Calculated properties

## pyrite-type ruthenium(IV) sulfide
GGA-PBE results
atomic volume: 15.0 Å^3/atom
measured: volume = 14.72 Å³/atom (diffraction)

## MgZn2O3 [I-4m2], -1% biaxial strain in the (100) plane
GGA-PBEsol results
E(ε) − E(0): 1.712 meV/atom
mean in-plane stress σ_∥ (positive = tensile): -2.129 GPa

## rock-salt titanium(IV) carbide [Fm-3m], +0.8% biaxial strain in the (110) plane
rVV10 results
DOS near E_F (about ±0.2 eV): 0.153 states/eV per atom
Fermi-surface average of v_F: 5.527 10⁵ m/s
polarization-averaged intraband plasma energy: 3.539 eV
product of resistivity and electron mean free path, averaged over directions: 23.73 10⁻¹⁶ Ω m²
E(ε) − E(0): 2.010 meV/atom
mean in-plane stress σ_∥ (positive = tensile): 4.065 GPa

## Ta2ZrC3 [I4/mmm]
GGA-PBEsol results
remark: without LO-TO splitting
maximum zone-center phonon frequency (no LO-TO splitting): 655 1/cm

## ZrTaAl2 [P4/mmm]
GGA-PBE results
remark: doubtful
Fermi-surface average of v_F: 4.818 10⁵ m/s

## rock-salt LaP [Fm-3m], +0.75% uniaxial strain along [001]
PBE+D3 results
atomic volume: 27.2 Å^3/atom
measured: unstrained LaP (Fm-3m): volume = 27.18 Å³/atom (diffraction)

## Ba3CaS4 [Pm-3m]
GGA-PBEsol results
bulk modulus K: 49 GPa

## HfZrN2 [P4/nmm]
SevenNet-0 (machine-learned potential) results
ΔH_f: -1.75 eV/atom

## AlRhCu6 [P-6m2]
MACE-MPA-0 (machine-learned potential) results
atomic volume: 12.6 Å^3/atom

## TiTaIr2 [P4/mmm]
PET-OMat-S (machine-learned potential) results
atomic volume: 15.6 Å^3/atom

## RbBiS2 [R-3m]
PET-OMAD-S (machine-learned potential) results
average lattice thermal conductivity at 300 K: 1.853 W/m-K
lattice thermal conductivity κ_⊥ (normal to c) at 300 K: 2.083 W/m-K
phonon thermal conductivity along the c-axis at 300 K: 1.391 W/m-K
mean κ_lat of the monoisotopic crystal at T = 300 K: 1.856 W/m-K

## NiAgCu2 [I4/mmm]
EAM (force field) results
bulk modulus K: 113 GPa

## CaAl2Si2 [P-3m1]
vdW-DF-C09 results
DOS near E_F (about ±0.2 eV): 0.138 states/eV per atom

## ScInN2 [P4/mmm]
r²SCAN results
atomic volume: 12.1 Å^3/atom

## cubic boron monophosphide, +2.4% uniaxial strain along [001], other dimensions held
PBE+D3(BJ) results
harmonic average of the effective mass of holes over crystal directions: 0.280 m₀
E(ε) − E(0): 7.086 meV/atom
σ_uniaxial (tensile > 0): 8.256 GPa

## breithauptite (NiSb) [P63/mmc]
GGA-PBEsol results
basal-plane resistivity due to electron-phonon scattering at 300 K: 8.156 micro-ohm cm
phonon contribution to the c-axis resistivity at 300 K: 10.49 micro-ohm cm
dimensionless electron–phonon coupling λ_el-ph: 0.292
electron mean free path (EMFP) at 300 K: 11.95 nm

## Ga2InAs2Sb [I-4m2]
rSCAN results
remark: doubtful: it includes the strain energy of another functional's geometry
ΔH_f: -0.33 eV/atom

## Ti2CSn MAX phase, +1% uniaxial strain along [0001]
LDA results
atomic volume: 14.4 Å^3/atom

## CaC2-type barium dioxide, -2.4% biaxial strain in the (001) plane
GGA-PBEsol results
remark: without LO-TO splitting
maximum zone-center phonon frequency (no LO-TO splitting): 914 1/cm
measured: unstrained BaO2 (I4/mmm): highest zone-centre phonon = 843 cm⁻¹ (powder, Raman)

## In2AlAs2Sb [I-4m2]
r²SCAN results
harmonic average of the effective mass of holes over crystal directions: 0.093 m₀

## rock-salt SrS [Fm-3m]
GGA-PBE results
harmonic average of the effective mass of holes over crystal directions: 0.526 m₀

## BeZnSeTe [P3m1], -1.5% biaxial strain in the (0001) plane
HSE06+D3(BJ) results
calculated min. direct gap: 2.474 eV

## B2 GaRu
optB88-vdW results
ΔH_f: -0.21 eV/atom
measured: formation enthalpy = -70.8 kJ/mol (give or take 0.024, by direct synthesis calorimetry)

## cubic zirconium(IV) carbide, +2.25% biaxial strain in the (001) plane
GGA-PBEsol results
D_calc: 6.504 g cm⁻³
mean NN distance: 2.313 Å
smallest first-neighbour distance of carbon: 2.313 Å
longest C bond length in the first coordination shell: 2.387 Å
(001) out-of-plane strain: -0.918 %
measured: unstrained ZrC (Fm-3m): density = 6.63 g/cm³ (298 K)

## tetragonal platinous sulfide, -1% biaxial strain in the (001) plane
GGA-PBEsol results
atomic volume: 18.0 Å^3/atom
measured: unstrained PtS (P42/mmc): volume = 18.36 Å³/atom (diffraction)

## YGaN2 [P-4m2]
GGA-PBEsol results
elastic constant C13: 120.1 GPa
elastic constant C33: 171.8 GPa
elastic constant C44: 26.45 GPa
ν_H: 0.391
polycrystalline longitudinal sound velocity: 5.814 km/s
aggregate shear-wave velocity V_S: 2.462 km/s

## rock-salt lithium chloride [Fm-3m]
HSE06@PBE results
calculated min. direct gap: 7.764 eV
measured: band gap = 9.4 eV (rock salt, mostly low-temperature values)

## SrGaGeH [P3m1]
GGA-PBEsol results
remark: doubtful
CBM effective mass: 0.26 m₀

## D03 Cu3Al
EAM (force field) results
wavenumber of the lowest-lying optical phonon at the Brillouin zone centre (negative if imaginary): 224.1 1/cm

## HfWVC3 [P3m1]
GGA-PBEsol results
atomic volume: 10.3 Å^3/atom

## TlYS2 [R-3m]
PET-OMAD-S (machine-learned potential) results
isotropic shear modulus μ (Hill approximation): 27.66 GPa
VRH-averaged elastic modulus E: 70.08 GPa
elastic constant C11: 88.50 GPa
elastic constant C12: 26.66 GPa
elastic constant C13: 32.96 GPa
elastic constant C33: 88.67 GPa

## γ-dimagnesium silicate, +2.4% uniaxial strain along [001]
GGA-PBEsol results
CBM effective mass: 0.38 m₀